First-principles data

Compound  Space group  Case  lab value  Theory  Remark  Top optical phonon [cm⁻¹]
C1 S2  P42/mnm  6 GPa  C1 S2 (Cmce) at ambient pressure: highest zone-centre phonon 1530 cm⁻¹ (ATR infrared)  DFT-LDA  without LO-TO splitting  1533